Computed values

PBEsol predicts that AuPt<sub>2</sub> (C2/m, #12) (in the unit cell of AuCu<sub>2</sub>) has a highest zone-centre vibration of the computed cell of 269.2 cm⁻¹.

RS-DDH predicts that Sn<sub>2</sub>O<sub>3</sub> (tin sesquioxide) (P2<sub>1</sub>/c, #14) ((001) plane strained biaxially by -2.25%) has a calculated band gap of 2.35 eV.

RS-DDH predicts that Cu<sub>3</sub>Sc<sub>3</sub>SiSe<sub>8</sub> (P-4, #81) has a calculated smallest direct gap of 2.490 eV.

PET-OMAD-S (machine-learned potential) gives LiVTe<sub>2</sub> (P6<sub>3</sub>/mmc, #194) ((0001) plane strained biaxially by -1%) an energy relative to the unstrained cell of 1.530 meV/atom and a mean in-plane stress, positive in tension of -1.190 GPa.

revTPSS gives Ag<sub>2</sub>InAlS<sub>2</sub>Se<sub>2</sub> (C2, #5) (remark: doubtful: it includes the strain energy of another functional's geometry) an energy of formation of -0.47 eV per atom.

r2SCAN+D3(BJ) gives VHfS4 (P-6m2) (on the lattice of WHfS4) a mean distance to the nearest neighbour of 2.457 Å and a mean distance from the V site to its 6 nearest neighbours of 2.407 Å.

EAM (force field) predicts that FePb<sub>2</sub> (Fmmm, #69) has a volume of 23.3 Å³ per atom.

r2SCAN gives BaCuBiTe<sub>3</sub> (P2<sub>1</sub>/m, #11) a mean electron mass of 0.24 electron masses.

r2SCAN predicts that PdSn (P6<sub>3</sub>/mmc, #194) has a density of states within about 0.2 eV of the Fermi level of 0.462 states/eV per atom, a mean Fermi velocity of 8.199 10⁵ m/s, a Drude plasma energy (mean over directions) of 7.329 eV, a Drude plasma energy (in the basal plane) of 7.896 eV, a Drude plasma energy (along c) of 6.037 eV and a resistivity times mean free path, ρλ (mean over directions) of 9.508 10⁻¹⁶ Ω m².

PET-MAD-S 1.6 (machine-learned potential) gives ZrNbAlC (P-6m2, #187) a volume of 15.8 Å³ per atom.

HSE06+BSE gives AcGaF6 (R-3m) (at 4 GPa) a binding energy of the lowest direct exciton of 1.231 eV and a refractive index at 589 nm with excitons of 1.640.

MS-PBEl predicts that Ti<sub>2</sub>NiAl<sub>3</sub> (P3m1, #156) (in the unit cell of Ti<sub>2</sub>AgAl<sub>3</sub>) has a calculated band gap of 0.00 eV.

PBEsol predicts that Ir<sub>2</sub>NiCuAl<sub>4</sub> (Cmmm, #65) has an energy of formation of -0.69 eV per atom.

SCAN+rVV10 predicts that W<sub>4</sub>MoC<sub>4</sub> (I4/m, #87) (in the unit cell of Ta<sub>4</sub>MoC<sub>4</sub>) has a density of states within about 0.2 eV of the Fermi level of 0.440 states/eV per atom.

r2SCAN predicts that RhAsSe (P213) has an energy of formation of -0.67 eV per atom.

PBEsol gives GaAlB<sub>2</sub>Sb<sub>4</sub> (Pmm2, #25) a volume of 23.0 Å³ per atom.

rev-vdW-DF2 gives Na<sub>2</sub>In<sub>2</sub>S<sub>3</sub>Se (C2, #5) a mean electron mass of 0.25 electron masses.

HSE06 predicts that Au<sub>3</sub>VTe<sub>4</sub> (P-43m, #215) has a calculated band gap of 1.01 eV.

MS-B86bl predicts that BeMg3Se4 (I-42m) has a calculated smallest direct gap of 3.324 eV.

BLYP gives chalcopyrite Ga<sub>0.5</sub>Al<sub>0.5</sub>N a calculated band gap of 3.06 eV.

r2SCAN+SOC gives In<sub>4</sub>Al<sub>2</sub>PSb<sub>5</sub> (P3m1, #156) an energy of formation of -0.21 eV per atom.

r2SCAN gives Nb<sub>3</sub>TiRh<sub>2</sub> (P4mm, #99) a volume of 16.4 Å³ per atom.

PBEsol predicts that ScLa<sub>2</sub> (I4/mmm, #139) has a density of 5.856 g/cm³, a mean distance to the nearest neighbour of 3.427 Å, a lattice constant a of 3.597 Å, a lattice constant c of 14.15 Å and a mean distance from the Sc site to its 8 nearest neighbours of 3.427 Å.

vdW-DF2 predicts that HfTaCS (P-6m2) has a calculated band gap of 0.00 eV.

rSCAN gives MgAuPdZn (F-43m, #216) a volume of 15.6 Å³ per atom.

optB88-vdW gives Nb<sub>3</sub>Ru<sub>6</sub>In<sub>2</sub>Ga (Immm, #71) a density of states within about 0.4 eV of the Fermi level of 0.233 states/eV per atom.

r2SCAN+rVV10 predicts that Ti<sub>2</sub>Mo<sub>2</sub>SSe<sub>7</sub> (P3m1, #156) (remark: without LO-TO splitting) has a top optical phonon of 415 cm⁻¹.

MACE-MPA-0 (machine-learned potential) gives NiSn (P6/mmm, #191) a volume of 17.4 Å³ per atom. In the lab, NiSn (P63/mmc) shows a volume of 18.18 Å³/atom (diffraction).

PBEsol gives CsCaP (P-62m, #189) a lowest optical phonon at the zone centre (negative if imaginary) of -131.2 cm⁻¹.

HISS+SOC predicts that InGa<sub>5</sub>B<sub>2</sub>P<sub>8</sub> (R3m, #160) (in the unit cell of InGa<sub>5</sub>B<sub>2</sub>As<sub>8</sub>) has a calculated smallest direct gap of 1.040 eV.

MEAM (force field) gives Mn<sub>5</sub>Fe (P-62m, #189) (under +2.25% shear between [11-20] and [1-100]) (remark: without LO-TO splitting) a top optical phonon of 238 cm⁻¹.

r2SCAN gives NaBrF2 (P63/mmc) (-1.5% uniaxial strain along [0001]) (remark: without LO-TO splitting) a top optical phonon of 525 cm⁻¹.